DFT results

Compound & Space group & Case & Method & Result & experiment \\
\hline
CaSc$_{3}$N & Pm$\bar{3}$m, cubic & - & PBEsol & heat of formation -0.5 eV per atom & - \\
NaSbW2O8 & I-4 & - & MS-B86bl & theoretical E$_{gap}$ 2.4 eV & - \\
K$_{4}$CaSnSe$_{2}$Te$_{2}$ & Pm, monoclinic & - & HSE06 & theoretical E$_{g}$ (direct) 1.870 eV & - \\
SbSeO & I4/mmm, tetragonal & at the lattice parameters of BiSeO & HSE06 & lowest zone-center optical phonon frequency (negative if imaginary) -172.0 cm^-1 & - \\
SnPtS3Se & Cm & +1% uniaxial strain along [001] & HSE06+D3(BJ) & cell volume per atom 21 Å³/atom & - \\
Bi$_{2}$OS$_{2}$ & P4/nmm, tetragonal & +3% biaxial strain in (110), no Poisson relaxation & r2SCAN+D3(BJ) & theoretical E$_{g}$ (direct) 1.122 eV & unstrained Bi2OS2 (tetragonal layered, CeOBiS2 type, P4/nmm): band gap 0.99 eV (powder, diffuse reflectance) \\
SbTeS2 & P1 & on the lattice of AsTeS2 & HSE06+D3(BJ) & theoretical E$_{gap}$ 1.0 eV & - \\
SrH$_{2}$CaO$_{2}$BrCl & Cm, monoclinic & - & PBEsol & electron effective mass 0.38 m0 & - \\